First-principles data

Calculations on hexagonal HfI3 (hafnium(III) iodide) (P63/mcm, no. 193) with r2SCAN+rVV10//rev-vdW-DF2 (remark: not checked against measurements; has imaginary modes) yield an energy of formation (from solid Hf and I₂ gas) of -1.30 eV per atom.
With rev-vdW-DF2, we obtain for monoclinic hafnium(IV) oxide (P21/c, no. 14) (remark: not checked against measurements) an energy of formation of -3.66 eV per atom. When it is measured, the formation enthalpy is -1144.7 kJ/mol (monoclinic, 298 K).
Calculations on tetragonal Hf3Si2 (P4/mbm, no. 127) with rev-vdW-DF2 yield an energy of formation of -0.78 eV per atom.
With rev-vdW-DF2, we obtain for V8C7 (P4332) (remark: not checked against measurements) an energy of formation of -0.61 eV per atom.
With rev-vdW-DF2, we obtain for L12 Zr3Al an energy of formation of -0.31 eV per atom.
Calculations on AlB2-type VB2 (P6/mmm) with RPBE//rev-vdW-DF2 (remark: not checked against measurements) yield an energy of formation of -0.73 eV per atom. Measurements on it find a formation enthalpy of -203.9 kJ/mol (hexagonal).
Calculations on tetragonal Ti5Si4 (P41212, no. 92) with RPBE//rev-vdW-DF2 yield an energy of formation of -0.77 eV per atom. In experiments on it, the formation enthalpy is -707 kJ/mol (direct reaction calorimetry).
Calculations on cubic TiC (titanium(IV) carbide) (Fm-3m, no. 225) with DFT (r2SCAN) yield an energy of formation of -1.03 eV per atom. Experimentally, it has a formation enthalpy of -184.5 kJ/mol (298 K).